Calculations on PtPd2Al (P4/mmm) with r²SCAN-L yield a formation energy of -0.60 eV per atom.
With PBEsol, we obtain for InGa3P2Sb2 (P-4m2) (-2% biaxial strain in the (001) plane) a volume of 24.9 Å³ per atom.
Calculations on MgZr2Au (P4mm) (on the lattice of MgZr2Rh) with HSE12s yield a density of states within about 0.2 eV of the Fermi level of 0.352 states/eV per atom and a mean Fermi velocity of 4.940 10⁵ m/s.
Calculations on Cs3KAu2AsP (Pm) with PBEsol (remark: without LO-TO splitting) yield a highest zone-center phonon of 296 cm⁻¹.
With PBEsol, we obtain for Li3AgCl4 (R3m) (+2% biaxial strain in the (0001) plane, other dimensions held) a calculated band gap of 2.58 eV.
With SevenNet-0 (machine-learned potential), we obtain for CoPt8 (I4/mmm) (+1.5% biaxial strain in the (001) plane, other dimensions held) a lowest optical phonon at the zone centre (negative if imaginary) of 37.72 cm⁻¹.
With WC, we obtain for KCuS (P6_3/mmc) a volume of 21.1 Å³ per atom.
Calculations on Hf3NbGa2N2 (P3m1) with PBEsol yield a lowest optical phonon at the zone centre (negative if imaginary) of 61.14 cm⁻¹.
With r2SCAN, we obtain for emplectite (CuBiS2) (at 3 GPa) a lattice constant a of 6.117 Å, a lattice constant b of 3.858 Å, a lattice constant c of 14.23 Å, a density of 6.660 g/cm³, a mean distance to the nearest neighbour of 2.344 Å and a shortest distance from S to its first shell of neighbours of 2.258 Å. In experiments on CuBiS2 (Pnma), a = 6.141, b = 3.919, c = 14.524 Å (diffraction, on the paper's own axes). In experiments on CuBiS2 (emplectite, Pnma) at ambient pressure, the density is 6.38 g/cm³ (298 K).
With HSE06+D3(BJ), we obtain for TiSnPtS6 (P3m1) an electron effective mass of 0.78 electron masses.
With PET-OMAD-S (machine-learned potential), we obtain for GaSb (at 3 GPa) a bulk modulus of 62 GPa. Experiment gives GaSb (4-coordinated, F-43m) at ambient pressure a bulk modulus of 56.1 GPa.
Calculations on Tl2AlH5 (P4/mmm) with LDA (remark: without LO-TO splitting) yield a highest zone-center phonon of 1446 cm⁻¹.